RbLiFeO₂ (C2/m) | PBE+U | a: 12.02 angstrom | b lattice parameter: 3.353 angstrom | c-axis lattice parameter: 8.382 angstrom | angle β between the conventional lattice vectors a and c: 112.1 deg
2H-Si₀.₅Ge₀.₅, -1.5% uniaxial deformation along [11̄00] | GW (G0W0 from PBE) | calculated lowest direct band-gap energy E_dir: 0.933 eV
Au₄CuAl₅ (P6̄m2) | LDA (VWN) | electronic density of states near the Fermi level (within about 0.2 eV): 0.403 states/eV per atom
HfZrMoN3 (P3m1), -2.4% biaxial strain in the (0001) plane | DFT-LDA | average volume per atom: 10.4 Å³/atom
CrCl₃, 2D sheet | DFT (PBE) | valence band maximum below the vacuum level: 6.75 eV
LiTl₂Bi₃Se₆ (C2/m) | DFT (PBE) | shortest Tl–neighbor distance in the first coordination shell: 3.198 angstrom | longest Tl–X distance (X = first-shell neighbor): 3.238 angstrom
wüstite (FeO) | LAK | electronic density of states near the Fermi level (within about 0.2 eV): 0.570 states/eV per atom | Fermi-surface average of v_F: 3.540 10⁵ m/s | electron spin polarization in an energy window around E_F: -99.97 % | largest on-site spin moment: 3.696 μ_B [measured: ordered moment = 4.03 μB (for Fe, for the composition Fe₀.₉₉O, at 8 K, by neutron diffraction, on a powder)]
Al2AsSb (Cm) | PBE+D3 (remark: doubtful: it includes the strain energy of another functional's geometry) | configurational energy relative to the ordered Cm structure containing 61% unlike pairs: 14.11 meV/atom
In₄N₃Sb (P3m1), at 2 GPa | r2SCAN meta-GGA | a: 3.457 angstrom | c-axis lattice parameter: 14.88 angstrom | volumetric mass density: 6.718 g/cc | ⟨d_NN⟩: 2.235 angstrom | first-shell ⟨d⟩ at the In site: 2.143 angstrom
ordered In₀.₅Ga₀.₅N (R3m), +1% uniaxial deformation along [0001] | GW (G0W0 from PBE) | calculated band-gap energy: 0.74 eV [measured: In0.5Ga0.5N (alloy, wurtzite, P63mc): band gap = 1.75 eV (film, 295 K, optical absorption)]
Mg₄SnN₄ (P4̄3m) | DFT (PBE) | calculated lowest direct band-gap energy E_dir: 0.376 eV
SnPbSSe (R3m) | DFT-LDA | heat of formation: -0.52 eV per atom
CuI (P4/nmm), -2% uniaxial strain along [110] | r2SCAN+rVV10 | average volume per atom: 26.3 Å³/atom [measured: unstrained CuI (F-43m): volume = 29.08 Å³/atom (diffraction)]
ZrAl₂Sn (Pmm2), +2% strain along the [100] axis, no transverse cell relaxation | PET-OMat-S (machine-learned potential) | energy relative to the unstrained structure: 3.907 meV/atom | stress along the uniaxial loading direction (positive for tension): 2.677 GPa
β-Si3N4 (P63/m), started as P63 | PET-OMAD-S (machine-learned potential) | bulk modulus B: 236 GPa [measured: bulk modulus = 270 GPa (equation of state)]
Ga3AlP4 (R3m), -1.2% biaxial strain in the (0001) plane | revTPSS | hole eff. mass (directional harmonic avg.): 0.284 m₀
ordered YSc₀.₅In₀.₅N₂ (C2/m), +1.2% uniaxial deformation along [001] | DFT-LDA | energy relative to the unstrained structure: 1.586 meV/atom | stress along the uniaxial loading direction (positive for tension): 3.292 GPa
Ti₄ZnPbC₂ (P6̄m2) | r2SCAN meta-GGA | average volume per atom: 14.7 Å³/atom
LiInTe₂ (R3m) | r2SCAN meta-GGA | hole eff. mass (directional harmonic avg.): 0.417 m₀
Pb2ZrTiO6 (P4mm) | r2SCAN meta-GGA | volumetric mass density: 7.833 g/cc | ⟨d_NN⟩: 2.043 angstrom | a: 5.658 angstrom | c-axis lattice parameter: 4.301 angstrom | min. NN distance for Pb: 2.526 angstrom
AgCu2Sn (Fm-3m), +1.5% biaxial strain in the (111) plane | DFT (PBE) | average volume per atom: 16.6 Å³/atom
GaSb | PET-OMat-S (machine-learned potential) | heat of formation: -0.14 eV per atom [measured: formation enthalpy = -41.8 kJ/mol (298 K)]
InAl3O6 (R3) | PBE+D3(BJ) (remark: doubtful: it includes the strain energy of another functional's geometry) | heat of formation: -2.65 eV per atom
LuIn₂Ga (P4/mmm), +1.6% uniaxial deformation along [100] | PBE+D3(BJ) | average volume per atom: 21.7 Å³/atom
TiN, -3.6% uniaxial deformation along [111] | DFT (PBEsol) | lowest zone-center optical phonon frequency (negative if imaginary): 547.1 cm⁻¹
RuCo₂Si₆ (P3̄m1) | optB88-vdW | electronic density of states near the Fermi level (within about 0.2 eV): 0.350 states/eV per atom
beta′-AgZn (Pm3̄m), strained +1.5% in shear between [001] and [110] | r2SCAN meta-GGA | electronic density of states near the Fermi level (within about 0.2 eV): 0.233 states/eV per atom | Fermi-surface average of v_F: 14.72 10⁵ m/s | energy relative to the unstrained structure: 0.368 meV/atom | shear stress component: 0.725 GPa
ordered MgSn₀.₅Ge₀.₅O₃ (R3) | rigid-ion Morse (force field) (remark: without LO-TO splitting) | ω_max(Γ): 805 cm⁻¹
Ge4Se3Te (Pm) | DFT-LDA (remark: doubtful: it relaxed to a cell whose proportions differ from the given one's by over 8%) | average volume per atom: 22.6 Å³/atom
Ru, at 8 GPa | PET-OMat-S (machine-learned potential) | average volume per atom: 13.4 Å³/atom [measured: Ru (P63/mmc) at ambient pressure: volume = 13.57 Å³/atom (diffraction)]
Ba₂SnTiO₆ (P4mm), strained +3% in shear between [001] and [100] | DFT (PBEsol) | energy relative to the unstrained structure: 3.754 meV/atom | shear stress component: 2.991 GPa
TiO₂(B), +1.5% uniaxial deformation along [010] | DFT (PBEsol) | energy relative to the unstrained structure: 1.914 meV/atom | stress along the uniaxial loading direction (positive for tension): 3.661 GPa